Computed values

Crystal, Symmetry, Case, Theory, Remark, Result, experiment
ScCuSnS3, No. 11, -, r2SCAN meta-GGA, without LO-TO splitting, highest phonon wavenumber at q = 0 (without LO–TO splitting) 304 cm^-1, -
ScCo2Sn, Fm-3m, +3% biaxial strain in the (001) plane, LDA (VWN), -, theoretical energy gap 0.0 eV, -
Ga2AlAs3, No. 36, -, DFT (PBEsol), -, average volume per atom 23 Å³/atom, -
Ti3MoAl2, No. 123, -, mBEEF, -, average volume per atom 16 Å³/atom, -
Ca2Sn4SeS5, Cmmm, -, mBEEF, -, average volume per atom 25 Å³/atom, -
Ta4Mo3, No. 166, -, r2SCAN+D3(BJ)+SOC, -, average volume per atom 17 Å³/atom, -
Na3Ag2AuC6, No. 12, -, r2SCAN meta-GGA, -, theoretical density 4.202 g/cm^3; average nearest-neighbor distance 1.797 Å; unit-cell edge length a 11.79 Å; length of lattice vector b 5.258 Å; c 7.452 Å; lattice angle β of the conventional cell 108.6 deg, -
theta-TaN, P-6m2, -1.5% biaxial strain in the (10-10) plane, PET-MAD-S 1.6 (machine-learned potential), -, average volume per atom 10 Å³/atom, unstrained TaN (P-6m2): volume 10.78 Å³/atom (diffraction)